First-principles data

Task: estimate the r2SCAN meta-GGA result for CsCl-type HfNi.
Answer: E_f -0.4 eV/atom
As measured, HfNi (Cmcm) has a formation enthalpy of -96.7 kJ/mol, or -0.501 eV per atom (by direct synthesis calorimetry).

Task: estimate the r²SCANh result for La16AgBiIn14O48 (P1, no. 1).
Answer: E_f -2.7 eV/atom

Task: estimate the r2SCAN meta-GGA result for In11(CN2)3N9 (P31m, no. 157).
Answer: E_f 0.0 eV/atom

Task: estimate the HSE06 hybrid DFT result for Ga2ZrSn4O13 (P2/m).
Answer: E_f -2.0 eV/atom

Q: What does r2SCAN meta-GGA give for Ag2HgGeSe2S2 (P1, no. 1) (spin-unpolarized)?
A: The E_f is -0.3 eV/atom.

Q: What does r2SCAN meta-GGA give for Cr3Ru2InGe (P4/nmm, no. 129)?
A: The E_f is 0.0 eV/atom.

Task: estimate the HSE06 hybrid DFT result for Cu2AlBSe4 (I-4, no. 82).
Answer: E_f -0.5 eV/atom

Task: estimate the r2SCAN meta-GGA result for Sr5Sn2P6 (Pbam).
Answer: E_f -1.0 eV/atom